Calculated properties

At the HISS level, rhombohedral RuLaBa2O6 in R-3, rhombohedral (remark: not the ground state) shows a lowest Γ-point phonon frequency excluding acoustic modes (imaginary reported as negative) of 34.60 cm^-1. According to r²SCAN+rVV10, orthorhombic GaFe in Cmcm, orthorhombic (remark: not the ground state) has a magnetic moment of 1.15 Bohr magnetons per atom. According to HSE06 hybrid DFT, tetragonal TiSc2SiC in P4/mmm, tetragonal (fixed Sc2TiGaC cell) has a lowest Γ-point phonon frequency excluding acoustic modes (imaginary reported as negative) of 99.41 cm^-1. According to MACE-MPA-0 (machine-learned potential), cubic AlCu2Rh in F-43m, cubic has an arithmetic mean of the Voigt and Reuss shear moduli of 39.22 GPa, a Young's modulus (Voigt–Reuss–Hill average) of 108.8 GPa, a stiffness matrix element C11 of 171.7 GPa, a stiffness matrix element C12 of 155.2 GPa, a stiffness matrix element C44 of 94.89 GPa and a Poisson's ratio (Hill) of 0.387. At the r2SCAN meta-GGA level, tetragonal ScYSbAsO8 in I-4m2, tetragonal shows a computed bandgap energy of 3.51 eV. At the DFT (PBEsol) level, orthorhombic Ni3Nb2 in Immm, orthorhombic shows a lowest Γ-point phonon frequency excluding acoustic modes (imaginary reported as negative) of 93.24 cm^-1. At the rVV10 level, trigonal Ti3S2Se4 in P3m1, trigonal (biaxial ε_∥ = -1%, (0001) plane) shows a N(E) within ~0.2 eV of E_F of 0.301 states/eV per atom, a strain energy of 1.778 meV atom⁻¹ and an average of the two in-plane principal stresses (tension taken as positive) of -1.363 GPa. According to DFT (PBEsol), CdZn3Si2O8 in R-3m has a ΔH_f of -1.90 eV per atom. At the PET-MAD-S 1.6 (machine-learned potential) level, MoP in P-6m2 (+1.6% uniaxial strain along [1-100]) shows a volume per atom of 14.6 Å^3/atom. Experimentally, unstrained MoP (P-6m2) has a volume of 14.35 Å³/atom (diffraction). According to DFT (PBEsol), V6GeAs in Pm-3 has a volume per atom of 12.9 Å^3/atom. According to DFT (PBEsol), orthorhombic CaBaO2 in Pmma, orthorhombic has a volume per atom of 17.1 Å^3/atom. At the DFT (PBEsol) level, alpha-AgGaO2 in R-3m (-2% biaxial strain in the (0001) plane) shows a volume per atom of 11.6 Å^3/atom. In experiments on unstrained AgGaO2 (Pna21), the volume is 13.59 Å³/atom (293 K, diffraction). According to DFT (PBEsol), monoclinic Sr2SiGeO6 in P21, monoclinic (fixed Ba2SiGeO6 cell) (remark: doubtful) has an average nearest-neighbour interatomic distance of 1.843 Å. According to DFT (PBEsol), hcp Al in P63/mmc (+1.6% uniaxial strain along [0001]) (remark: without LO-TO splitting) has a highest phonon wavenumber at q = 0 (without LO–TO splitting) of 304 cm^-1. According to HSE06 hybrid DFT, Rb3OI in Pm-3m has a computed smallest direct gap of 1.727 eV. At the r2SCAN meta-GGA level, CsKSn2O3 in C2 shows a ΔH_f of -1.56 eV per atom. According to r2SCAN meta-GGA, NiAu3 in P4/mmm (-1.5% biaxial strain in the (001) plane) has a N(E) within ~0.2 eV of E_F of 0.562 states/eV per atom, an average band velocity magnitude at E_F of 5.392 10⁵ m/s, a strain energy of 1.535 meV atom⁻¹ and an average of the two in-plane principal stresses (tension taken as positive) of -0.954 GPa. According to HISS, MgGaAlSeS2Te in P1 has a computed smallest direct gap of 3.491 eV. According to DFT (PBEsol), tetragonal MgCaAsBr in P4/nmm, tetragonal has a B_0 of 38 GPa. At the WC level, orthorhombic Pd4SiGe in Imma, orthorhombic (remark: doubtful: it includes the strain energy of another functional's geometry) shows a ΔH_f of -0.58 eV per atom. According to DFT (PBEsol), orthorhombic Zn2MgO3 in Imm2, orthorhombic (remark: without LO-TO splitting) has a highest phonon wavenumber at q = 0 (without LO–TO splitting) of 536 cm^-1. At the rVV10 level, rhombohedral GeSbTe3 in R3m, rhombohedral (-1.6% strain applied along the [1-100] axis) (remark: without LO-TO splitting) shows a highest phonon wavenumber at q = 0 (without LO–TO splitting) of 172 cm^-1. According to DFT-LDA, trigonal NbTaTiC3 in P-3m1, trigonal has a volume per atom of 10.4 Å^3/atom. According to r2SCAN meta-GGA, monoclinic Cu2Co in C2/m, monoclinic (fixed IrCu2 cell) has a computed bandgap energy of 0.00 eV. At the DFT-LDA level, orthorhombic TlKSe3 in Cmc21, orthorhombic (remark: doubtful: it includes the strain energy of another functional's geometry) shows a ΔH_f of -0.47 eV per atom. At the SevenNet-0 (machine-learned potential) level, ZrCuAl in P-6m2 (remark: doubtful) shows an arithmetic mean of the Voigt and Reuss shear moduli of 36.35 GPa, a Young's modulus (Voigt–Reuss–Hill average) of 98.64 GPa, a stiffness matrix element C11 of 179.9 GPa, a stiffness matrix element C12 of 101.3 GPa, a stiffness matrix element C13 of 96.70 GPa and a stiffness matrix element C33 of 118.3 GPa. According to r²SCAN+rVV10, Sn3O4 in P21/c (+3.6% biaxial strain in the (100) plane) has a first-shell O bond distance (max.) of 2.135 Å and a strain perpendicular to the (100) plane of -2.189 %. At the HSE06 hybrid DFT level, BeZn4Se3Te2 in Imm2 (-1.5% uniaxial strain along [010]) shows a computed smallest direct gap of 2.303 eV. At the r2SCAN meta-GGA level, monoclinic copper germanium sulphide in Cc, monoclinic (under uniaxial strain of +1.6% in the [001] direction, other dimensions fixed) shows a strain energy of 1.906 meV atom⁻¹ and an applied uniaxial stress (σ > 0 for tension) of 2.062 GPa. According to DFT-LDA, Cs2TeN2 in R-3m has a lowest Γ-point phonon frequency excluding acoustic modes (imaginary reported as negative) of 56.74 cm^-1. At the HSE06 hybrid DFT level, monoclinic Hg2Cd2SeS2Te in Pm, monoclinic (under uniaxial strain of +2% in the [010] direction, other dimensions fixed) shows a computed bandgap energy of 0.35 eV. According to rSCAN, tetragonal RuScLa in P4/nmm, tetragonal has a ΔH_f of -0.40 eV per atom.